Simulation summary

## VBaF6 [#148], (11-20) slab, 3.7 Å thick film
r²SCAN+SOC results
E_vac − E_CBM: 5.35 eV

## AuPd7 [#225], Co-on-Pd substitution (next to 2 Au and 10 Pd), 1 of 28 replaced
LDA results
remark: doubtful: it includes the strain energy of another functional's geometry
substitutional energy: 0.37 eV

## Cu3Co3Ni5 [#8]
PBEsol results
cell volume per atom: 10.6 A^3/atom

## PtNbB [#63], neutral B vacancy, 30 atoms/cell
r2SCAN results
mean density of states in a window of roughly ±0.4 eV centred on EF: 0.429 states/eV per atom

## scheelite-type YAsO4
PET-MAD-S 1.6 (machine-learned potential) results
bulk modulus K: 154 GPa
observed: bulk modulus 149 GPa (powder, 295 K, synchrotron XRD in a diamond-anvil cell)

## PtGe2 [#14]
HSE06 results
computed E_gap: 0.00 eV
observed: PtGe2 (Pnnm): band gap 0 eV (metallic, no gap)

## AlAuNb [#187], Zn-on-Al substitution, 1 of 12 replaced
r2SCAN results
mean density of states in a window of roughly ±0.4 eV centred on EF: 0.567 states/eV per atom

## MgCdZn3Te5 [Cm], (010) surface, 4.4 Å film
HISS+SOC results
computed minimum direct energy gap: 3.362 eV

## Cu3Si [#194], (0001) slab, 4.1 Å thick film
HSEsol results
computed E_gap: 0.00 eV

## Co2Pd6Ni [Fmmm]
HSE06 results
remark: doubtful: the cells may be in different spin or electronic states, so their differences needn't come from the stated change
mean density of states in a window of roughly ±0.2 eV centred on EF: 0.298 states/eV per atom
spin polarization near the Fermi level: -34.84 %
highest spin moment of any atom: 2.419 Bohr magnetons

## LaH2Cl [#166]
PBEsol+D3 results
computed minimum direct energy gap: 2.542 eV

## zinc-blende ZnS [F-43m], Rh substituting for Zn, 3.7% Rh
PBEsol+DMFT results
largest persistent d-electron local moment in the paramagnet: 2.300 Bohr magnetons
maximum short-time (τ = 0) d-shell moment: 2.417 Bohr magnetons

## GeSiO4 [#65], H-on-O substitution (next to 1 Ge and 2 Si), 1 of 16 replaced
AM05 results
computed largest eigenvalue gap in the neighborhood of the Fermi level: 2.807 eV
computed electronic gap between occupied and empty levels: 0.000 eV

## Ga2S3, sheet
PBEsol results
E_vac − E_CBM: 4.67 eV

## TiClI2 [#40], neutral Ti vacancy, 32 atoms/cell
rVV10 results
mean density of states in a window of roughly ±0.4 eV centred on EF: 0.749 states/eV per atom
spin polarization near the Fermi level: 9.99 %
net spin magnetisation per cell: 0.574 Bohr magnetons
highest spin moment of any atom: 0.321 Bohr magnetons

## ScTe3 [#63], sheet, 1-layer-thick film
N12-SX results
work function φ: 4.50 eV